At the r²SCAN level, rhombohedral Sc₄TeS₂ (R3̄m, rhombohedral) shows an elongation of the equilibrium shape of 1.04, a flatness of the equilibrium shape of 1, a share of the equilibrium shape on its main form of face of 94 %, a mean surface energy of the equilibrium shape of 0.66 J/m², a formation energy of a 5 nm particle of -1.421 eV per atom and a sphericity of the equilibrium shape of 0.83.

At the r²SCAN+U level, A-site-ordered perovskite LaMn₃Cr₄O₁₂ shows a mean linear thermal expansion at 300 K in the full quasi-harmonic approximation by r2SCAN+U of 5.4 10⁻⁶/K and a share of the positive part of the expansion at 300 K that modes with a negative Grüneisen parameter cancel, by r2SCAN+U of 1 %.

According to the study of a defect (r²SCAN, against HSE06's band edges, with one trapped carrier's self-interaction removed), a Si dopant on a vanadium site in tetragonal lanthanum bismuth vanadium oxide (LaBiV₂O₈) (I4̄m2, tetragonal) has a defect's formation energy in mid-gap, under the growth that favours it of 0.47 eV.

According to optB86b-vdW, InAl15As16S48 (Cm) has a formation energy of -0.60 eV per atom.

According to r²SCAN+rVV10, without spin-orbit coupling, at 300 K, HgZn4S5 (R3m) has a density-of-states mass of the electrons of 0.19 mₑ and a density-of-states mass of the holes of 2.68 mₑ.

According to r²SCAN, tetragonal ScFeGa₅ intermetallic (P4/mmm, tetragonal) has a largest atomic moment of 1.98 μB, a magnetisation of 0.00 T, a size of the spin polarisation at Fermi level of 0.00 % and a lead of parallel spins over the best other order of -201 meV per magnetic atom.

At the r²SCAN level, rhombohedral SrGe(BO₃)₂ (R3̄, rhombohedral) shows a volume of 10.8 Å³ per atom.

At the GGA-PBEsol level, orthorhombic scandium hafnium gallium germanide (ScHfGaGe₃) (Amm2, orthorhombic) shows a bulk modulus of 104 GPa.

According to HSE, trigonal LaFeTeO₆ (P3̄1c, trigonal) has a calculated band gap of 3.80 eV.

When Ho2Ti2O7 (Fd-3m) is measured, the bulk modulus is 213 GPa (high-pressure X-ray diffraction). At the r²SCAN level, Ho₂Ti₂O₇ pyrochlore shows a bulk modulus of 210 GPa.

According to r²SCAN, La3Ta2P2N4 (I4/mmm) has a density of 7.80 g/cm³, an energy above competing phases of 50 meV/atom, a cohesive energy of 6.43 eV/atom and a states at Fermi level of 0.15 per eV per atom.

At the r²SCAN level, the (011) surface of orthorhombic Co₅Al₆ intermetallic (Immm, orthorhombic) shows a surface energy of 2.25 J/m².